Computed values

* rhombohedral Li3MoO3Cl3 (space group R3): PET-OMAD-S (machine-learned potential) lowest optical phonon at the zone centre (negative if imaginary) 62.20 cm⁻¹
* monoclinic AuIn4P2 (space group C2/m): SevenNet-0 (machine-learned potential) (remark: without LO-TO splitting) highest zone-center phonon 257 cm-1
* tetragonal zircon BiVO4, under biaxial strain of +2.4% in the (001) plane: PET-OMat-S (machine-learned potential) volume 15.4 Å³/atom [experiment: unstrained BiVO4 (I41/amd): volume = 14.63 Å³/atom (diffraction)]
* rhombohedral Ir3Mg4 (space group R-3m): r²SCAN (remark: doubtful: it relaxed to a cell whose proportions differ from the given one's by over 8%) volume 16.9 Å³/atom
* hexagonal BaAs (space group P63/mmc): LDA calculated band gap 0.00 eV
* tetragonal CS2 (space group P42/mnm), at 2 GPa: HSE06+D3 lattice constant a 4.950 Å, lattice constant c 5.734 Å, density 1.799 g/cm³, mean distance to the nearest neighbour 1.538 Å, shortest distance from C to another atom 1.538 Å [experiment: CS2 (Cmce) at ambient pressure: density = 1.554 g/cm³]
* SrCoPdO6 (space group P-31m), +2% uniaxial strain along [0001]: HSEsol largest spin moment on one atom 1.070 μB
* rhombohedral PuCo3 (space group R-3m), under biaxial strain of +1% in the (0001) plane: PET-OMat-S (machine-learned potential) volume 13.9 Å³/atom
* monoclinic Co2Pt (space group C2/m), ↑↑ spin arrangement: GGA-PBEsol lattice constant a 4.529 Å, lattice constant b 2.615 Å, lattice constant c 6.224 Å, density 14.10 g/cm³, mean distance to the nearest neighbour 2.468 Å
* monoclinic CuFeO2 (space group C2/m), under biaxial strain of +2.4% in the (001) plane: HSEsol magnetic moment 0.00 μB/atom [experiment: unstrained CuFeO2 (delafossite, rhombohedral, R-3m): saturation moment per atom = 1.25 μB (powder, in a saturating field, 8 K, pulsed-field magnetization)]
* tetragonal SrAg2AuGa4 (space group I4/mmm), +1.2% uniaxial deformation along [001]: GGA-PBEsol (remark: doubtful) energy relative to the unstrained cell 0.278 meV/atom
* tetragonal LaCoSb2 (space group P4/nmm): GGA-PBEsol formation energy -0.70 eV/atom
* tetragonal Pb3SnSe2Te2 (space group P4/mmm): BLYP volume 35.2 Å³/atom
* trigonal Ti2MnF9 (space group P-3m1): HSE magnetic moment 0.50 μB/atom
* orthorhombic Pt5PdCo6 (space group Immm): PBEsol+DMFT largest lasting moment of a d shell in the paramagnet 1.346 μB, largest instantaneous moment of a d shell 1.822 μB, mass enhancement of the quasiparticles 3.025
* orthorhombic AgCNS: r²SCAN lattice constant a 6.938 Å, lattice constant b 11.25 Å, lattice constant c 4.109 Å, density 3.437 g/cm³, mean distance to the nearest neighbour 1.541 Å [experiment: a = 7.043, b = 11.219, c = 4.083 Å (diffraction, on the paper's own axes); AgCNS (C2/c): density = 3.746 g/cm³]